First-principles data

Within MACE-MPA-0 (machine-learned potential), the (1 1 0) surface of Mn$_{2}$IrAl (F-43m) (slab thickness = 4.1 Å) is found to have a surface energy σ of 1.75 J m⁻². Within PBEsol, HfCoSi (Pnma) is found to have a mean atomic volume of 14.0 Å³/atom. Within HSEsol, a sheet of MgGeF4 (P1) (1 layer) is found to have a calculated direct band gap of 6.742 eV. Within SOGGA, a sheet of HfSnPtSe6 (R3) (2 layers) is found to have an electron affinity of 4.84 eV. Within r2SCAN+rVV10, a neutral H interstitial in carbon (C) (P6/mmm) (72-atom host supercell) is found to have a greatest distance moved by any host atom of 0.120 angstrom. Na$_{4}$AgI$_{5}$ (R-3m) was studied in HSE06, where its mean atomic volume equals 33.0 Å³/atom. Within PET-OMAD-S (machine-learned potential), Mg$_{2}$Rh$_{3}$Si (Cmmm) is found to have a lowest zone-center optical phonon frequency (negative if imaginary) of 106.0 cm-1. Within DD-r2SCANH, Ge substituting for Sn in ZnSnO3 (R32) (12.5% Ge) is found to have a calculated largest gap near E$_{F}$ of 4.145 eV and a calculated energy separation between the highest filled and lowest empty states of 4.145 eV. In experiments on undoped ZnSnO3 (R-3), the optical gap is 3.7 eV (at an unstated temperature, by optical absorption). Within HSE06, HC$_{2}$N$_{3}$ (Cmc2$_{1}$) is found to have a cell length a of 7.605 angstrom, a unit-cell parameter b of 4.471 angstrom and a unit-cell edge length c of 4.018 angstrom. Measurements on it find a = 7.618, b = 4.483, c = 4.038 Å (powder, synchrotron X-ray diffraction, on the paper's own axes). Within BEEF-vdW, the (10-10) surface of Ni$_{7}$Cu$_{2}$ (P-62m) (slab thickness = 5.9 Å) is found to have a net magnetization of 0.46 Bohr magnetons per atom. Within LDA, the (11-20) surface of RuIrPd (P3m1) (slab thickness = 5.4 Å) (remark: doubtful: it includes the strain energy of another functional's geometry) is found to have a surface energy σ of 3.36 J m⁻². Within PBEsol, a neutral C interstitial in BaZnBiSb (C2/m) (32-atom host supercell) is found to have a density of electronic states g(E) within roughly 0.4 eV on either side of the Fermi level of 0.257 states/eV per atom. Within r2SCAN+D3(BJ)-ATM, ZnInGa (P4/nmm) is found to have a density of electronic states g(E) within roughly 0.4 eV on either side of the Fermi level of 0.373 states/eV per atom. The (1 0 0) surface of RuIr$_{4}$ (I4/m) (slab thickness = 15.1 Å) was studied in MGGAC, where its density of electronic states g(E) within roughly 0.2 eV on either side of the Fermi level equals 1.063 states/eV per atom. Within HSE12, the (001) surface of YScO3 (Pnma) (5.4 Å film) (remark: doubtful: it includes the strain energy of another functional's geometry) is found to have a surface energy σ of 1.50 J m⁻². Within PBEsol, the (1 0 0) surface of YCo$_{2}$Si$_{2}$ (I4/mmm) (slab thickness = 5.7 Å) is found to have a surface energy σ of 2.40 J m⁻².